First-principles data

DFT (PBEsol) gives Ca4FeNi2C5 (space group C2/m) (remark: not the ground state) a lattice constant a of 10.98 Å, a lattice constant b of 3.734 Å, a lattice constant c of 9.705 Å, a density of 3.561 g/cm³, a mean distance to the nearest neighbour of 1.881 Å and a β of the conventional cell of 112.7 °.

r2SCAN meta-GGA gives Pb substituting for P (4-fold site) in MgP4 (space group P-1) (1 in 24) a lattice constant a of 5.152 Å, a lattice constant b of 5.229 Å, a lattice constant c of 7.635 Å, a mean distance from the doped site to its 2 nearest neighbours of 2.622 Å and a change in volume per atom of 2.994 %.

r2SCAN meta-GGA gives Ag2CuPS4 (space group I-4) a lattice constant a of 5.639 Å and a lattice constant c of 9.995 Å.

r2SCAN meta-GGA gives Ba2O9Ta5 (space group P4/mmm) a lattice constant a of 4.176 Å and a lattice constant c of 12.21 Å.

r2SCAN meta-GGA predicts that a Si(P) center (site 4 of 4) in B3P2Sb (space group P3m1) (1 in 16) has a lattice constant a of 3.381 Å, a lattice constant c of 16.69 Å, a mean distance from the doped site to its 4 nearest neighbours of 2.052 Å and a change in volume per atom of 0.048 %.

DFT (PBEsol) predicts that CaIn2Ir2 (space group Fmmm) has a lattice constant a of 6.191 Å, a lattice constant b of 6.209 Å, a lattice constant c of 11.05 Å, a density of 10.23 g/cm³, a mean distance to the nearest neighbour of 2.701 Å and a mean distance from Ca to its 16 nearest neighbours of 3.425 Å.

r2SCAN meta-GGA predicts that a Re(Cu) center (site 1 of 2) in kesterite Cu2GeS4Zn (1 in 10) has a lattice constant a of 5.328 Å, a lattice constant c of 10.65 Å, a mean distance from the doped site to its 4 nearest neighbours of 2.247 Å and a change in volume per atom of 1.977 %.

r2SCAN meta-GGA predicts that Cu substituting for Cd in chalcopyrite CdGeAs2 (space group I-42d) (25% Cu) has a lattice constant a of 5.871 Å, a lattice constant c of 11.26 Å, a mean distance from the doped site to its 4 nearest neighbours of 2.403 Å and a change in volume per atom of -4.162 %.

r2SCAN meta-GGA predicts that Ta4Nb4Mo (space group I4/mmm) has a lattice constant a of 9.875 Å, a lattice constant c of 3.269 Å, a density of 12.41 g/cm³, a mean distance to the nearest neighbour of 2.805 Å and a shortest distance between two atoms of 2.789 Å.

r2SCAN meta-GGA gives an Ir(Pt) center in Al8Pt (space group I4/mmm) (1 in 8) a lattice constant a of 8.402 Å, a lattice constant c of 3.942 Å, a mean distance from the doped site to its 12 nearest neighbours of 2.735 Å and a change in volume per atom of -0.211 %.

HSE06 hybrid DFT predicts that BeC16Mg7 (space group Immm) (middle pair) has a lattice constant a of 9.924 Å, a lattice constant b of 10.74 Å, a lattice constant c of 11.14 Å and a shortest distance between the two Be atoms of 4.962 Å.

DFT (PBEsol) predicts that a Nb(Ti) center in Co3CuTaTi (space group R3m) (1 in 4) has a lattice constant a of 4.746 Å, a lattice constant c of 11.33 Å, a mean distance from the doped site to its 16 nearest neighbours of 2.798 Å and a change in volume per atom of 0.500 %.

DFT (PBEsol) gives Pd substituting for Al (12-fold site) in Fe5Al8 (space group I-43m) (1 in 16) a lattice constant a of 8.743 Å, a mean distance from the doped site to its 12 nearest neighbours of 2.593 Å and a change in volume per atom of 0.609 %.

r2SCAN meta-GGA predicts that CoGeMn2 (space group F-43m) (remark: doubtful: the run may have ended in a false, metastable or unconverged electronic or spin state) has a lattice constant a of 5.949 Å. In the lab, it shows a = 5.8 Å (polycrystal, powder XRD).

r2SCAN meta-GGA gives a Nb(Ta) center in Ge2Si2TaTi3 (space group Pmm2) (1 in 4) a lattice constant a of 3.632 Å, a lattice constant b of 4.548 Å, a lattice constant c of 7.499 Å, a mean distance from the doped site to its 12 nearest neighbours of 2.834 Å and a change in volume per atom of 0.057 %.

DFT (PBEsol) predicts that an In(Ag) center (site 1 of 3) in Ag4AlBa2Ga3 (space group C222) (1 in 12) has a lattice constant a of 6.390 Å, a lattice constant b of 6.533 Å, a lattice constant c of 10.89 Å, a mean distance from the doped site to its 4 nearest neighbours of 2.753 Å and a change in volume per atom of 0.721 %.

HSE06 hybrid DFT predicts that GeMg2O4 (space group Pbam) has a lattice constant a of 5.061 Å, a lattice constant b of 9.232 Å and a lattice constant c of 2.898 Å.

DFT (PBEsol) predicts that a film, in (11-20) orientation, of LaMg2Sn2Zn2 (about 9 Å thick (on the ordered crystal's own axes)) has a lattice constant a of 8.119 Å, a lattice constant b of 8.633 Å, a mean distance to the nearest neighbour of 2.820 Å and a height between the outermost atoms of 7.595 Å.

r2SCAN meta-GGA gives V substituting for Nb (6-fold site) in TiNb2AlC3 (space group R3m) (1 in 8) a lattice constant a of 3.115 Å, a lattice constant c of 29.31 Å, a mean distance from the doped site to its 6 nearest neighbours of 2.177 Å and a change in volume per atom of -1.401 %.

r2SCAN meta-GGA gives a W(Hf) center (6-fold site) in Co4Ge4Hf3 (space group C2/m) (1 in 9) a lattice constant a of 7.552 Å, a lattice constant b of 12.71 Å, a lattice constant c of 3.795 Å, a mean distance from the doped site to its 6 nearest neighbours of 2.664 Å and a change in volume per atom of -1.108 %.

r2SCAN meta-GGA predicts that Ni substituting for Cu (4-fold site) in Cu3InO6 (space group C2/m) (1 in 9) has a lattice constant a of 6.840 Å, a lattice constant b of 9.649 Å, a lattice constant c of 3.135 Å, a mean distance from the doped site to its 4 nearest neighbours of 1.791 Å and a change in volume per atom of -0.559 %.

r2SCAN meta-GGA gives Cr substituting for Ti (site 2 of 2) in gamma-Ti3O5 (space group C2/c) (1 in 12) a lattice constant a of 10.15 Å, a lattice constant b of 5.035 Å, a lattice constant c of 7.165 Å, a mean distance from the doped site to its 6 nearest neighbours of 1.998 Å and a change in volume per atom of 0.304 %.

r2SCAN meta-GGA predicts that an In(Hg) center in HgK2SiTe4 (space group I-42m) (1 in 4) has a lattice constant a of 8.630 Å, a lattice constant c of 7.236 Å, a mean distance from the doped site to its 4 nearest neighbours of 2.888 Å and a change in volume per atom of -0.191 %.

DFT (PBEsol) gives a film, in (110) orientation, of CoFe (about 8 Å thick) a lattice constant a of 2.797 Å, a lattice constant b of 3.956 Å, a mean distance to the nearest neighbour of 2.378 Å and a height between the outermost atoms of 5.992 Å.

r2SCAN meta-GGA gives an Au(Al) center in B2 AlCo (space group Pm-3m) (1 in 16) a lattice constant a of 2.839 Å, a mean distance from the doped site to its 8 nearest neighbours of 2.529 Å and a change in volume per atom of 1.729 %.

HSE06 hybrid DFT gives Br substituting for F in ScF3 (space group Pm-3m) (1 in 24) a lattice constant a of 4.021 Å, a mean distance from the doped site to its 2 nearest neighbours of 2.589 Å and a change in volume per atom of -0.987 %.

r2SCAN meta-GGA gives N2WY (space group Pnma) a lattice constant a of 5.714 Å, a lattice constant b of 3.190 Å, a lattice constant c of 10.50 Å, a density of 10.44 g/cm³, a mean distance to the nearest neighbour of 2.168 Å and a shortest distance between two atoms of 2.103 Å.

r2SCAN meta-GGA predicts that a Ta(Zr) center (site 1 of 3) in C3Ga2Zr5 (space group C2/m) (1 in 15) has a lattice constant a of 5.763 Å, a lattice constant b of 3.326 Å, a lattice constant c of 16.84 Å, a mean distance from the doped site to its 6 nearest neighbours of 2.320 Å and a change in volume per atom of -1.315 %.

DFT (PBEsol) predicts that a Nb(Ta) center in Fe9ScTa2 (space group C2/m) (1 in 6) has a lattice constant a of 8.196 Å, a lattice constant b of 4.732 Å, a lattice constant c of 8.142 Å, a mean distance from the doped site to its 16 nearest neighbours of 2.825 Å and a change in volume per atom of 0.003 %.

r2SCAN meta-GGA gives a Pb(Mo) center in γ-CMo (1 in 18) a lattice constant a of 2.943 Å, a lattice constant c of 2.832 Å, a mean distance from the doped site to its 6 nearest neighbours of 2.406 Å and a change in volume per atom of 2.323 %.

HSE06 hybrid DFT gives AlHRaSi (space group P3m1) a lattice constant a of 4.352 Å, a lattice constant c of 5.427 Å, a density of 5.263 g/cm³, a mean distance to the nearest neighbour of 2.157 Å and a mean distance from Ra to its 3 nearest neighbours of 2.636 Å.

HSE06 hybrid DFT gives Br4CsGa (space group Pnma) a lattice constant a of 12.55 Å, a lattice constant b of 7.655 Å, a lattice constant c of 10.30 Å, a density of 3.506 g/cm³, a mean distance to the nearest neighbour of 2.594 Å and a shortest distance between two atoms of 2.325 Å.